tetragonal Os$_2$ReO$_6$ (P4$_2$/mnm, tetragonal) by GGA-PBEsol => average volume per atom 11 Å3/atom
orthorhombic ThCo$_2$B$_6$ (Immm, orthorhombic) by r²SCAN => average volume per atom 9 Å3/atom
monoclinic LiBa$_4$W$_2$N$_7$ (P2/c, monoclinic) by r²SCAN+rVV10 => average volume per atom 18 Å3/atom [experimental value: volume 18.39 Å³/atom (diffraction)]
cubic K$_3$AlH$_6$ (Fm-3m, cubic) by HSE06 => average volume per atom 15 Å3/atom